First-principles data

| Compound | Space group | Theory | G [GPa] | Modulus of elasticity in tension [GPa] | Poisson's ratio σ | Crystal density [g/cm^3] | K [GPa] | A^U | experiment |
|---|---|---|---|---|---|---|---|---|---|
| triclinic ScHf2Mn9 intermetallic | P1 | DFT (r2SCAN) | 64.6 | 148 | 0.15 | 7.71 | 69.4 | 0.11 | - |
| monoclinic KYbSiS4 | P2_1 | DFT (r2SCAN) | 16.1 | 40.3 | 0.25 | 3.54 | 25.2 | 1.2 | KYbSiS4 (monoclinic): density = 3.621 g/cm³ (single crystal, calculated from X-ray cell, X-ray diffraction) |
| 3R-niobium(IV) sulfide | - | r²SCAN+rVV10 | 30.7 | 76.7 | 0.25 | 4.40 | 37.4 | 5.7 | density = 4.4 g/cm³ (rhombohedral, 298 K), bulk modulus = 57 GPa (3-layer polytype, powder X-ray diffraction in a diamond anvil cell to 14 GPa) |
| antiperovskite Nd3InN | Pm-3m | DFT (r2SCAN) | 56.8 | 138 | 0.22 | 7.34 | 80.9 | 0.05 | - |